Calculated properties

At the vdW-DF-C09 level, the lithium scandium iridium antimonide LiScIrSb (F-43m, no. 216) shows a harmonic average of the effective mass of holes over crystal directions of 0.316 m0.
At the PBEsol level, the (010) surface of Sc3NO3 (P21/m) (6.3 Å film) shows an electron affinity of 2.39 eV.
According to PBEsol, bismuth incorporated on the silicon sublattice (Bi_Si) (4-fold site) in calcium magnesium copper silicide Ca2MgCu4Si3 (P-4m2, no. 115) (1 out of 12) has an energy of substitution of 0.22 eV.
At the LDA level, the (010) surface plane of Bi2InS4I (C2/m, no. 12) (7.9 Å thick film) shows a valence band maximum below the vacuum level of 6.10 eV.
According to HSE06, a 2D sheet of ordered MoTe1.5Se0.5 has a cell length a of 3.451 angstrom, a length of lattice vector b of 5.970 angstrom, a mean distance to the closest neighbouring atom of 2.610 angstrom, a vertical distance between the top and bottom atoms of 3.651 angstrom and an avg. distance from Te to its 3 NNs of 2.698 angstrom.
At the PBEsol level, ZnInGa3 intermetallic (P1, no. 1) shows a N(E) within ~0.4 eV of EF of 0.355 states/eV per atom.
According to HISS+SOC, the (11-20) surface plane of barium palladium phosphide BaPdP (P6_3/mmc, no. 194) (10.4 Å thick film) has a calculated electronic band gap of 0.00 eV.
According to HSE06, Ni substituting for Cu in Ta4CuGa (I422) (1 in 4) has a N(E) within ~0.4 eV of EF of 0.528 states/eV per atom.
At the PET-OMat-S (machine-learned potential) level, neutral antisite ytterbium on the indium sublattice (Yb_In) in Yb2Pd2In intermetallic (P4/mbm, no. 127) (40-site supercell, all Δμ = 0 relative to the elemental phases) (remark: doubtful: it relaxed to a cell whose proportions differ from the given one's by over 8%) shows a formation energy of 0.14 eV.
At the PBEsol level, Sc3Ti3Zn7 intermetallic (R3m, no. 160) shows a total magnetic moment per atom of 0.22 μB per atom.
At the r2SCAN level, Fe substituting for Cr (site 3 of 7) in Mo3Cr13 (Amm2) (1 in 26) (remark: doubtful) shows a cell length a of 6.005 angstrom, a length of lattice vector b of 8.470 angstrom, a c-axis length of 8.481 angstrom and a relative variation of the volume per atom of 10.31 %.
According to LDA, the (10-10) surface plane of wurtzite cadmium telluride (15.8 Å thick film) has an electron affinity of 4.39 eV. Experiment gives CdTe (F-43m) an electron affinity of 4.28 eV (p-type).
At the AM05 level, a neutral tellurium vacancy (V_Te) (site 5 of 7) in magnesium cadmium mercury telluride MgCd3Hg3Te7 (Cm, no. 8) (42-site supercell, all Δμ = 0 relative to the elemental phases) (remark: doubtful: it includes the strain energy of another functional's geometry) shows a formation energy of 2.24 eV.
At the MVS level, mercury incorporated on the gallium sublattice (Hg_Ga) (site 2 of 3) in silver gallium aluminum selenide Ag3Ga2AlSe6 (I-4, no. 82) (1 out of 4) (remark: doubtful: the moment doesn't fit the electron count, so bands are partly filled on this k-mesh) shows a total magnetization of the cell of 0.674 μ_B and a maximum local spin moment of 0.068 μ_B.
According to PBEsol, Ta4Nb3WIr2 intermetallic (Amm2, no. 38) (remark: doubtful: it relaxed to a cell whose proportions differ from the given one's by over 8%) has a N(E) within ~0.4 eV of EF of 0.625 states/eV per atom, a highest Γ-point phonon frequency of the simulation cell of 257.2 1/cm and an E_mix (ref. Ta2W2Ir and Ta2Nb2Ir, both I4/mmm) of -17.16 meV per atom.
According to r2SCAN, the (110) surface plane of molybdenum phosphide (I4_1md, no. 109) (4.5 Å thick film) has a γ_surf of 2.06 J/m2.
According to vdW-DF3-opt2, CaPdNi3B (P6/mmm) has a N(E) within ~0.4 eV of EF of 0.569 states/eV per atom.
At the HSE06 level, Sn2PbMg2Se2Te3 (Immm, no. 71) shows an avg. distance from Sn to its 6 NNs of 3.099 angstrom.
At the HSE06 level, CaPtPdGa2 (I-4m2) shows a N(E) within ~0.4 eV of EF of 0.408 states/eV per atom.
At the PET-OMat-S (machine-learned potential) level, neutral antisite germanium on the titanium sublattice (Ge_Ti) in titanium iridium germanide Ti4Ir7Ge6 (Im-3m, no. 229) (34-site supercell, all Δμ = 0 relative to the elemental phases) shows a formation energy of 2.40 eV.
According to HSE06, Ca4AlGa3O10 (C2) has a calculated electronic band gap of 4.36 eV.
According to LDA, the (100) surface plane of magnesium iridium phosphide MgIrP (Pnma, no. 62) (9.5 Å thick film) has a N(E) within ~0.2 eV of EF of 0.402 states/eV per atom.
At the r2SCAN level, a neutral aluminum vacancy (V_Al) (site 1 of 3) in indium gallium aluminum nitride InGa3Al3N7 (R3m, no. 160) (42-site supercell, all Δμ = 0 relative to the elemental phases) shows a formation energy of 8.94 eV.
According to r2SCAN, Au3In intermetallic (Fmmm, no. 69) has an average volume per atom of 18.4 A^3/atom. Experiment gives Au3In (Pmmn) a volume of 17.98 Å³/atom (diffraction).
At the r2SCAN level, Mn4Rh4CoIr3Si4 (P-43m, no. 215) shows a heat of formation of -0.65 eV/atom.
According to LDA, MgScZr2 (P4mm) has a N(E) within ~0.2 eV of EF of 1.207 states/eV per atom and a ⟨vF⟩ of 1.937 10⁵ m/s.
According to r2SCAN, tin incorporated on the indium sublattice (Sn_In) (site 1 of 2) in Au12CuIn3 intermetallic (P4/mmm, no. 123) (1 out of 6) has an energy of substitution of 0.65 eV.
According to r2SCAN, silver incorporated on the aluminum sublattice (Ag_Al) (4-fold site) in brownmillerite dicalcium aluminate (1 out of 8) has a calculated largest energy gap near the Fermi level of 3.978 eV and a calculated energy gap between occupied and unoccupied states of 0.000 eV.
According to PBEsol, the nickel zinc carbide Ni6Zn2C (P4/mmm, no. 123) (remark: doubtful: the average over energy may be far from the value at the Fermi level itself, and can even change the other way) has a N(E) within ~0.4 eV of EF of 0.627 states/eV per atom.
According to PBEsol, the (100) surface plane of lanthanum rhenium oxide La2ReO5 (I4/m, no. 87) (8.9 Å thick film) has a mean distance to the closest neighbouring atom of 2.067 angstrom, a z_max − z_min of the slab's atomic positions of 7.514 angstrom and a separation of the closest pair of atoms of 1.822 angstrom.
According to PBEsol+DMFT, a (100)-oriented slab of Rh6CoPt2 intermetallic (slab thickness of about 11 Å, surface indexed in the ordered cell) has a calculated electronic band gap of 0.00 eV.
According to OFR2, germanium incorporated on the molybdenum sublattice (Ge_Mo) in molybdenum mononitride (P3m1, no. 156) (1 out of 18) (remark: doubtful: it includes the strain energy of another functional's geometry) has an energy of substitution of 2.38 eV.